{"compound": "Zr4BN3", "space_group": "Cmcm", "method": "r²SCAN+rVV10", "energy of formation [eV per atom]": -1.71}
{"compound": "IrAl5", "space_group": "No. 140", "method": "r2SCAN", "net moment [μB per atom]": 0.00}
{"compound": "barium tellurite", "space_group": "No. 11", "method": "HSE06", "calculated least direct gap [eV]": 3.90, "measured": "smallest direct gap 3.8 eV (powder, diffuse reflectance)"}
{"compound": "SrV6O11", "space_group": "Ama2", "method": "r²SCAN+U", "net moment [μB per atom]": 0.33}
{"compound": "Ba(VO)2(AsO4)2", "space_group": "No. 14", "method": "r²SCAN+U", "volume [Å³ per atom]": 13.9}
{"compound": "(0 1 0) ZrNb2Tc surface", "space_group": "No. 71", "method": "r2SCAN", "work function [eV]": 4.38}
{"compound": "LaSnO", "space_group": "No. 164", "method": "HSE06", "calculated band gap [eV]": 0.00}
{"compound": "ZrTiSi2", "space_group": "No. 31", "system": "ion: Si, by: vacancy, directions: 1", "method": "a learned potential (on structures that it relaxed and DFT didn't)", "migration barrier for Si by vacancies along the easiest path, by a learned potential [eV]": 0.78}
{"compound": "Zr2Al3C4", "space_group": "No. 194", "method": "r2SCAN", "bulk modulus [GPa]": 201, "measured": "Zr2Al3C4 (P63mc): bulk modulus 195 GPa (ceramic)"}
{"compound": "(1 0 0) CsCl-type nickel beryllide surface", "system": "non-spin-polarized", "method": "r2SCAN", "surface energy [J/m²]": 2.80}
{"compound": "Ti3SnO7", "space_group": "P21", "method": "r2SCAN", "energy of formation [eV per atom]": -2.94}
{"compound": "silver hollandite (AgMn4O8)", "method": "r2SCAN", "energy of formation [eV per atom]": -1.84}
{"compound": "CrVSe3", "space_group": "No. 148", "method": "r²SCAN+rVV10", "energy of formation [eV per atom]": -0.88}
{"compound": "ZnS", "space_group": "P63mc", "system": "(11-23) surface", "method": "r2SCAN", "remark": "perhaps lowered by a distortion", "surface energy [J/m²]": 0.72}
{"compound": "Hf8GeTe7Se32", "space_group": "No. 12", "method": "LDA", "density [g/cm³]": 6.92, "energy above competing phases [meV/atom]": 67, "states at Fermi level [per eV per atom]": 0.04}
{"compound": "Ni2Pd", "space_group": "I41/amd", "method": "r2SCAN", "bulk modulus [GPa]": 192}